DFT results

With r2SCAN, we obtain for LaYRh2In4 (C2/m, monoclinic) (external pressure of 1.5 GPa) a volume per atom of 22.1 Å³/atom.
Calculations on HgIn4Sb4Se (R3m, rhombohedral) ([11-20] axis strained uniaxially by -0.8%) with SOGGA yield a volume per atom of 33.1 Å³/atom.
Calculations on Ti3Ru2Ir (I4/mmm, tetragonal) ((001) biaxial strain, ε = -1.2%) with CHGNet 0.3.0 (machine-learned potential) yield a volume per atom of 14.8 Å³/atom.
Calculations on Rb2GeBr2I2 (I4/mmm, tetragonal) with PBEsol yield a volume per atom of 38.1 Å³/atom.
Calculations on LaRhSi2 (Cmcm, orthorhombic) with PET-OMat-S (machine-learned potential) yield a volume per atom of 19.4 Å³/atom.
With SevenNet-0 (machine-learned potential), we obtain for YIrAgAl5 (C2/m, monoclinic) ([010] axis strained uniaxially by -1%) a volume per atom of 18.4 Å³/atom.
With LDA, we obtain for C12H4I4O2S4 (P-1, triclinic) (external pressure of 4.5 GPa) a volume per atom of 13.2 Å³/atom. In the lab, C12H4I4O2S4 (P-1) at ambient pressure shows a volume of 17.76 Å³/atom (300 K, diffraction).
Calculations on In3B4N4P3 (R3m, rhombohedral) with rev-vdW-DF2 yield a volume per atom of 12.8 Å³/atom.